SrAuPb in F-43m, (110) slab, differently terminated | r2SCAN | work function: 3.1 eV
SrPd3 in Pm-3m, (210) slab | r2SCAN | work function: 3.3 eV
AcRh in Fm-3m, (311) slab | r2SCAN+rVV10 | work function: 2.5 eV
LaB6 in Pm-3m, (111) slab | PBE | work function: 3.9 eV [measured: work function 2.8 eV (single crystal, (111) face, 300 K, field-emission retarding potential)]
SrLaNi4 in F-43m, (110) slab, spin-unpolarized | r2SCAN+rVV10 | work function: 2.3 eV
CuZn3Te4 in Pmn2_1, (010) slab | PBE | work function: 5.4 eV
Pt3Pb2 in P-3m1, (0001) slab | r2SCAN+rVV10 | work function: 4.0 eV
Li2PtAs in F-43m, (110) slab | r2SCAN+rVV10 | work function: 3.7 eV
LaY in P4/nmm, (001) slab | PBE | work function: 2.7 eV
CaNi2Si2 in I4/mmm, (112) slab, spin-unpolarized | r2SCAN | work function: 3.9 eV
RaSrNi2Si2 in Pcca, (010) slab, spin-unpolarized | r2SCAN | work function: 1.7 eV
Pd2ZnH2 in I4/mmm, (103) surface | PBE | work function: 4.8 eV